With r²SCAN, we obtain for Sn3Au8 [P-1, No. 2] (remark: with spin-orbit coupling) a signed distance to the hull of all other phases (positive above) of 48 meV atom⁻¹.
Calculations on a potassium interstitial in chalcopyrite ZnGeSb2 [I-42d, No. 122] with the study of a defect (r2SCAN, against HSE06's band edges) yield a defect formation energy E_f (EF at midgap, most favorable chemical potentials) of 2.61 eV and an energy to form the interstitial from its elemental reservoir at a mid-gap Fermi level of 1.33 eV.
Calculations on AuKCs2Ge4(010) surface [Pmmn, No. 59] with r²SCAN yield an E_surf of 0.2 J m-2.
With r²SCAN, we obtain for Ru2YSiC [Cmcm, No. 63] a shear modulus μ of 84 GPa and a Young's modulus of 221 GPa.
Calculations on 4H-ZnS [P63mc] with r2SCAN+rVV10 yield a computed band gap Eg of 2.7 eV. In experiments on ZnS (P63mc), the band gap is 3.85 eV (4H).
Calculations on Ir2Nb(114) surface [I41/amd, No. 141] with r²SCAN yield an electron work function of 4.7 eV.
Calculations on TiNbTc2 [Fm-3m] with r²SCAN yield an average vacancy-set energy of 2.83 eV.
Calculations on MnCa2F6 [I4/mmm, No. 139] with r2SCAN+U+rVV10 yield a calculated density of 3.64 g/cc and a signed distance to the hull of all other phases (positive above) of 16 meV atom⁻¹.
Calculations on HfTiN [Cmmm] with r²SCAN yield a total magnetic moment per atom of 0.0 μ_B/atom.
Calculations on zirconium substituting for indium in In3Hg2Ag3Te8 [P-4, No. 81] with a hydrogen-like model (on r2SCAN's band mass) (remark: a hydrogen-like estimate) yield an ionisation energy of the defect's deepest level with respect to the nearer band edge (HSE06) of 0.00 eV and a Zr donor level below the conduction band minimum (HSE06) of 0.00 eV.
With r2SCAN+rVV10, we obtain for AuHg8Cu16Si7Te24S8 [P1, No. 1] a volume per atom of 25 Å3/atom.
With r²SCAN, we obtain for V6Si5 [Ibam, No. 72] a B0 of 179 GPa.
With HSE, we obtain for LiGe3SbTe5 [P1, No. 1] a volume per atom of 28 Å3/atom.
With r²SCAN, we obtain for Heusler InZrAu2(331) surface an E_surf of 1.1 J m-2.
Calculations on YZn2 [Fd-3m] with r2SCAN+rVV10 yield a volume per atom of 19 Å3/atom.
Calculations on Sc2TeS [R3m, No. 160] with HSE yield a computed band gap Eg of 0.0 eV.
With HSE, we obtain for germanium a volume per atom of 23 Å3/atom. In experiments on it, the volume is 22.64 Å³/atom (298 K, diffraction).
With r²SCAN, we obtain for Cu2TiP [I41/amd, No. 141] a calculated density of 6.73 g/cc, a signed distance to the hull of all other phases (positive above) of 27 meV atom⁻¹, an atomization energy per atom of 4.60 eV per atom and a total DOS at the Fermi energy of 0.50 per eV per atom.
With HSE, we obtain for orthorhombic distrontium silicide [Pnma, No. 62] a computed minimum direct band gap of 0.82 eV and a computed fundamental gap including spin–orbit effects of 0.82 eV.
Calculations on Bi4Au3La3 [I-43d, No. 220] with HSEsol yield a computed band gap Eg of 0.8 eV.
With HSE, we obtain for Hf2N [P42/mnm] a computed band gap Eg of 0.0 eV.
Calculations on GaIn7Te4Se16 [I-4, No. 82] with r2SCAN+rVV10 yield a computed band gap Eg of 1.6 eV.
With RPBE against the same mixture relaxed again, we obtain for V3CAs [Cmcm, No. 63] (compare: mixture) an E_RPBE(compound) − E_RPBE(competing-phase mixture) of -19 meV atom⁻¹.
With r²SCAN, we obtain for the (101) surface of CaIrCu [Imma] a H2O adsorption energy using the regularized-restored SCAN (r²SCAN) functional of -0.93 eV, a NH3 adsorption energy using the regularized-restored SCAN (r²SCAN) functional of -0.82 eV and a r2SCAN adsorption energy difference (H2O minus NH3) of -0.104 eV.